GaAl₃Au₂Rh₄Mn₂Ti₄ in Fmm2, orthorhombic by PET-OMAD-S (machine-learned potential) -> cell volume per atom 13.9 Å^3/atom
TiBaAs₂O₈ in P3̄, trigonal by optB86b-vdW -> cell volume per atom 14.2 Å^3/atom
Ge2H12B2N2 in P21/c, at 3 GPa by r²SCAN+rVV10 -> cell volume per atom 8.1 Å^3/atom
α-quartz germanium dioxide, uniaxially strained by +1.5% along [11̄00] by r²SCAN -> cell volume per atom 13.7 Å^3/atom; vs lab value: unstrained GeO2 (P3221): volume 13.53 Å³/atom (diffraction)
Sc₅P₄S in I4/mmm, tetragonal by PET-OMAD-S (machine-learned potential) -> cell volume per atom 17.9 Å^3/atom
Pd5Ag2As in I4/mmm by GGA-PBEsol -> cell volume per atom 15.2 Å^3/atom
zinc hexafluorotitanate (ZnTiF₆) in Fm3̄m, cubic, at a pressure of 8 GPa by vdW-DF2 -> cell volume per atom 14.4 Å^3/atom
Cu2Ga2SeTe3 in Amm2 by r²SCAN -> cell volume per atom 26.1 Å^3/atom
antiperovskite Lu3AlC in Pm-3m by SCAN -> cell volume per atom 20.8 Å^3/atom
M-yttrium niobate, (010) plane strained biaxially by -0.75% by HSE -> cell volume per atom 12.1 Å^3/atom; vs lab value: unstrained YNbO4 (C2/c): volume 12.36 Å³/atom (diffraction)
As₂SO₂ in C2, monoclinic, (001) plane strained biaxially by +3% by rev-vdW-DF2 -> cell volume per atom 20.0 Å^3/atom
intermetallic HfPt₇ in Fm3̄m, cubic by PET-OMAD-S (machine-learned potential) -> cell volume per atom 15.4 Å^3/atom
Pb2SnSTe2 in I4/mmm by GGA-PBEsol -> cell volume per atom 30.5 Å^3/atom
MgTi2TaO6 in R3, +0.8% biaxial strain in the (0001) plane by PET-OMat-S (machine-learned potential) -> cell volume per atom 11.0 Å^3/atom
intermetallic Pt₅Ag in Cmmm, orthorhombic by EAM (force field) -> cell volume per atom 15.1 Å^3/atom
Ir3Fe3Cu2 in Cmmm, -2.4% biaxial strain in the (001) plane by PET-OMat-S (machine-learned potential) -> cell volume per atom 12.6 Å^3/atom
scandium aluminum gallium oxide (Sc₆AlGaO₂) in Fmmm, orthorhombic, uniaxially strained by -0.5% along [010] by HSE -> cell volume per atom 17.0 Å^3/atom
Mg₃TeSe₂ in Immm, orthorhombic by SevenNet-l3i5 (machine-learned potential) -> cell volume per atom 22.8 Å^3/atom
Mg₃S₂Se in R3m, rhombohedral by MACE-MPA-0 (machine-learned potential) -> cell volume per atom 24.6 Å^3/atom
cobalt platinum germanide (Co₃PtGe₄) in C2/m, monoclinic by HSE -> cell volume per atom 13.7 Å^3/atom
magnesium gallium fluoride (MgGaF₅) in C2/c, monoclinic by HSE -> cell volume per atom 12.0 Å^3/atom
U₂O₂Cl₅ in Cmmm, orthorhombic by r²SCAN -> cell volume per atom 26.8 Å^3/atom
Mg2SnO4 in Cmc21 by rigid-ion Morse (force field) -> cell volume per atom 10.8 Å^3/atom
In2SbAs in P-4m2, -0.5% uniaxial strain along [110] by r²SCAN -> cell volume per atom 31.8 Å^3/atom
hafnium niobium molybdenum nitride (HfNbMo₂N₄) in P3̄m1, trigonal, P3̄m1-type order, 0% pairs of dissimilar atoms by GGA-PBEsol -> cell volume per atom 10.3 Å^3/atom
InNaAsH in P6₃mc, hexagonal by PET-MAD-S 1.6 (machine-learned potential) -> cell volume per atom 21.4 Å^3/atom
Rb3NiH6 in Fm-3m by HSE -> cell volume per atom 16.6 Å^3/atom
intermetallic NbNi₅ in F4̄3m, cubic, at a pressure of 6 GPa by GGA-PBEsol -> cell volume per atom 11.2 Å^3/atom
HfGe₂SiO₈ in Immm, orthorhombic by GGA-PBEsol -> cell volume per atom 9.9 Å^3/atom
Sn₆CO₂ in P3̄1m, trigonal by mBEEF -> cell volume per atom 20.0 Å^3/atom
BaPbNCl in Pmm2 by vdW-DF3-opt1 -> cell volume per atom 26.5 Å^3/atom
tungsten trioxide (WO₃) in P6/mmm, hexagonal by r²SCAN+SOC -> cell volume per atom 10.6 Å^3/atom; vs lab value: WO3 (P21/c): volume 13.22 Å³/atom (diffraction)